{"formula": "Ag2GeS3", "sg": "Cmc21", "xc": "rVV10", "calculated band gap [eV]": 0.20, "lab value": "optical gap 2.04 eV (extrapolated as for an indirect gap, at an unstated temperature, by diffuse reflectance, on a polycrystalline sample)"}
{"formula": "MgIn2S4", "sg": "Imma", "case": "on the r2SCAN structure", "xc": "LC-ωPBE", "calculated band gap [eV]": 6.81}
{"formula": "SnNb2O6", "sg": "No. 15", "xc": "r²SCAN+rVV10", "calculated band gap [eV]": 1.88, "lab value": "optical gap 2.33 eV (roughly, with about 2.45 eV in most powders from a flux, at an unstated temperature, by diffuse reflectance)"}
{"formula": "BaFe2Se3", "sg": "No. 62", "xc": "DFT-LDA", "calculated band gap [eV]": 0.00, "lab value": "band gap 0.25 eV (single crystal, 300 K, optical conductivity onset from reflectivity)"}